monoclinic ZrO2
functional: r2SCAN's harmonic phonons
zero-point shift of the gap at a fixed lattice, with r2SCAN's phonons: -488 meV
shift of the gap at 300 K at a fixed lattice, with r2SCAN's phonons: -549 meV

AlSiCN [P3m1, #156]
functional: DFT (r2SCAN)
shear modulus: 157 GPa
Young's modulus: 380 GPa

BaCuSF [P4/nmm, #129]
functional: r2SCAN+rVV10
energy of formation: -2.31 eV per atom

GdPaAs2 [P4/mmm, #123]
functional: DFT (r2SCAN)
net moment: 0.00 μB per atom

Ca2SnGe2 [P4/mbm, #127]
functional: DFT (r2SCAN)
volume: 24.5 Å³ per atom

Mg2Cd2TeSe3 [C2, #5]
functional: the study of doping limits (r2SCAN+rVV10, against HSE06's band edges)
n-type doping limit below the conduction-band bottom: -0.28 eV
p-type doping limit above the valence-band top: 0.16 eV
lower doping limit: -0.28 eV

Rb2ZnGeTe4 [I-42m]
functional: DD-RSH-CAM with spin-orbit coupling
calculated excess of the least direct gap over the band gap by DD-RSH-CAM: 0.50 eV

Ba2N [R-3m, #166]
functional: DFT (r2SCAN)
calculated band gap: 0.00 eV
expt.: band gap 0 eV (metallic, no gap)

Ag40GeSi7O32 [Cm, #8]
functional: HSEsol
volume: 13.9 Å³ per atom

LiFeCl4 [P21/c, #14]
functional: r2SCAN+U+rVV10
shear modulus: 9 GPa
Young's modulus: 22 GPa

Zr2CoNi [Amm2, #38]
functional: DFT (r2SCAN)
largest atomic moment: 0.91 μB
magnetisation: 0.00 T
size of the spin polarisation at Fermi level: 0.00 %
lead of parallel spins over the best other order: -10 meV per magnetic atom

Hf5Zr3N2 [C2/m, #12], (001) slab
functional: DFT (r2SCAN)
adsorption energy of whole H2O in r2SCAN: -0.93 eV

MgTi2O5 [C2/c, #15]
functional: r2SCAN+U
shear modulus: 90 GPa
Young's modulus: 230 GPa
expt.: MgTi2O5 (Cmcm): Young's modulus 250 GPa (298 K)

InS [Pnnm], neutral In vacancy
functional: DFT (r2SCAN)
change of the net moment by a vacancy: 1 μB

Zn5In2S8 [I-4m2]
functional: DFT (LDA)
shear modulus: 30 GPa
Young's modulus: 77 GPa

V2FeB2 [P4/mbm, #127]
functional: DFT (r2SCAN)
density: 6.36 g/cm³
energy above competing phases: 48 meV/atom
cohesive energy: 5.95 eV/atom
states at Fermi level: 0.40 per eV per atom

Sr3ZnSn2 [Pnma, #62]
functional: DFT (r2SCAN)
net moment: 0.00 μB per atom

Sc4IrPt2 [R-3m, #166], (0001) slab
functional: BEEF-vdW, on RPBE's structures
adsorption energy of H by BEEF-vdW: -0.08 eV
adsorption energy of CH3 by BEEF-vdW: 0.35 eV
adsorption energy of H less that of CH3 by BEEF-vdW: -0.43 eV

Ra3Bi2O [Cmcm]
functional: r2SCAN+rVV10
density: 8.07 g/cm³
energy above competing phases: 50 meV/atom
cohesive energy: 3.65 eV/atom
states at Fermi level: 0.21 per eV per atom

BiPd2Te3 [P-3m1, #164]
functional: DFT (r2SCAN)
shear modulus: 21 GPa
Young's modulus: 56 GPa

triclinic NbS3
functional: vdW-DF3-opt2
density: 4.15 g/cm³
energy above competing phases: 37 meV/atom
expt.: density 4.143 g/cm³ (distorted ZrSe3 type)

MgSbO2Cl [P21/m, #11]
functional: DFT (r2SCAN)
energy of formation: -1.98 eV per atom

olivine-type LiScGeO4
functional: r2SCAN+rVV10
bulk modulus: 107 GPa

ZrNiBC [P4/nmm, #129]
functional: DFT (r2SCAN)
density: 6.73 g/cm³
energy above competing phases: -13 meV/atom
cohesive energy: 6.72 eV/atom
states at Fermi level: 0.48 per eV per atom